Computed values

DFT-r2SCAN predicts that a zirconium-on-hafnium substitution (Zr_{Hf}) (site 1 of 2) in Hf2Si3C5 (P3m1) (1 in 8) has a unit cell dimension a of 3.269 Å, a lattice parameter c of 13.56 Å, an average nearest-neighbor distance at the 4-coordinate dopant site of 2.120 Å and a per-atom volume change ΔV/V_0 of 0.202 %.
DFT-PBE gives a nitrogen-on-oxygen substitution (N_{O}) in cubic SZO (Pm-3m) (8.33% N) a unit cell dimension a of 4.186 Å, an average nearest-neighbor distance at the 2-coordinate dopant site of 2.098 Å and a per-atom volume change ΔV/V_0 of 0.932 %.
DFT-PBEsol predicts that open-framework Si (Si24) (Cmcm) has a unit cell dimension a of 3.825 Å, a lattice constant b of 10.70 Å, a lattice parameter c of 12.65 Å, a mass per unit volume of 2.163 g/cc, a mean nearest-neighbour (NN) spacing of 2.339 Å and a closest contact distance among atoms other than hydrogen of 2.335 Å. Experimentally, it has a = 3.815, b = 10.684, c = 12.628 Å (single crystal, 100 K, single-crystal X-ray diffraction, on the paper's own axes) and a density of 2.163 g/cm³ (Si24).
PBE+D3(BJ) predicts that silver tetrachloroaluminate (P-1) has a unit cell dimension a of 3.501 Å, a lattice constant b of 6.087 Å, a lattice parameter c of 6.799 Å, a mass per unit volume of 3.410 g/cc, a mean nearest-neighbour (NN) spacing of 2.390 Å and a mean nearest-neighbour (NN) distance of aluminum for a coordination number of 6 of 2.355 Å.
DFT-PBE gives In substituting for Sn in CdSnPBi (R3m) (1 in 7) a unit cell dimension a of 4.459 Å, a lattice parameter c of 22.54 Å, a ⟨d_NN⟩ at the dopant site of 2.517 Å and a per-atom volume change ΔV/V_0 of -0.459 %.
DFT-r2SCAN gives N substituting for O in KBe2BO3F2 (R32) (1 in 12) a unit cell dimension a of 4.438 Å, a lattice parameter c of 18.61 Å, a ⟨d_NN⟩ at the dopant site of 1.436 Å and a per-atom volume change ΔV/V_0 of 0.755 %.
DFT-PBEsol predicts that Ga substituting for Zn in LiNbO3-type ZnSnO3 (R3c) (1 in 8) has a unit cell dimension a of 5.297 Å, a lattice parameter c of 14.10 Å, an average nearest-neighbor distance at the 3-coordinate dopant site of 1.943 Å and a per-atom volume change ΔV/V_0 of 0.940 %.
DFT-PBEsol predicts that a nitrogen-on-oxygen substitution (N_{O}) in quartz (silica) (P3_121) (1 in 18) has a unit cell dimension a of 4.962 Å, a lattice parameter c of 5.440 Å, an average nearest-neighbor distance at the 2-coordinate dopant site of 1.704 Å and a per-atom volume change ΔV/V_0 of 0.836 %.